Calculated properties

crystal & space group & case & method & remark & result & lab value \\
\hline
Li₇TaO₆ & R3, #146 & ε_biax = +0.5% in the (101̄0) plane & PBEsol & - & V/N 9.2 Å3/atom & - \\
C₂H₉N₄Te₄P & Cc, #9 & - & HSE06+D3(BJ) & - & theoretical smallest valence-to-conduction band gap at the same k-point 1.938 eV; hole eff. mass (directional harmonic avg.) 0.954 m_0 & - \\
Sr₂AsCl & R3̄m, #166 & - & r2SCAN & - & CBM effective mass 0.46 m_0 & - \\
K2Ag & P6/mmm & - & HSE06 & - & theoretical electronic band gap 0.00 eV & - \\
C4H11NO2 & P21/c & - & HSE06+D3(BJ) & - & V/N 7.5 Å3/atom & volume 7.95 Å³/atom (200 K, diffraction) \\
MgSnBi₂ & I4̄2d, #122 & under 1.5 GPa pressure & TPSS & - & theoretical electronic band gap 0.00 eV & - \\
WMnFeGa & F4̄3m, #216 & - & PBEsol+DMFT & - & theoretical electronic band gap 0.00 eV & - \\
TiNbPt10 & C2/m & - & SevenNet-l3i5 (machine-learned potential) & - & ΔEf -0.59 eV/atom & - \\
CrAu2Ni & I-4m2 & -1.2% uniaxial strain along [110] & MACE-MPA-0 (machine-learned potential) & - & V/N 15.4 Å3/atom & - \\
Zr₆PdGa & Pm3̄, #200 & - & TM & - & DOS near EF (about ±0.2 eV) 1.139 states/eV per atom & - \\
CH₇P₇O₄ & Pc, #7 & - & r2SCAN+rVV10 & doubtful: it includes the strain energy of another functional's geometry & ΔEf -0.42 eV/atom & - \\
Ba₂SrFe₃O₉ & P3̄m1, #164 & applied [112̄0]–[11̄00] shear of +1.5% & HSE06 & - & net magnetization 0.80 μ_B/atom & - \\